{"compound": "β-Sn", "space_group": "I41/amd", "method": "SevenNet-l3i5 (machine-learned potential)", "volume [Å³/atom]": 28.4, "lab value": "volume 27.06 Å³/atom (298 K, diffraction)"}
{"compound": "ordered Sn0.5Ge0.5", "space_group": "F-43m", "method": "PBE", "volume [Å³/atom]": 30.2}
{"compound": "niobium(IV) carbide", "space_group": "P-6m2", "method": "LDA", "volume [Å³/atom]": 11.2, "lab value": "NbC (Fm-3m): volume 11.16 Å³/atom (diffraction)"}
{"compound": "RbAgHfTe3", "space_group": "P21/m", "method": "PBEsol", "volume [Å³/atom]": 31.3, "lab value": "volume 31.51 Å³/atom (diffraction)"}
{"compound": "thallium hexachlorostannate", "space_group": "I4/mmm", "method": "PET-OMat-S (machine-learned potential)", "volume [Å³/atom]": 30.0, "lab value": "Tl2SnCl6 (Fm-3m): volume 27.53 Å³/atom (diffraction)"}
{"compound": "gallium monoarsenide", "method": "PBEsol", "volume [Å³/atom]": 22.7, "lab value": "volume 22.59 Å³/atom (diffraction)"}
{"compound": "Mg6SSe2Te3", "space_group": "Cm", "method": "PBE+D3(BJ)", "volume [Å³/atom]": 29.2}
{"compound": "CuSnO2", "space_group": "P4mm", "method": "LDA", "remark": "doubtful: it relaxed to a cell whose proportions differ from the given one's by over 8%", "volume [Å³/atom]": 13.5}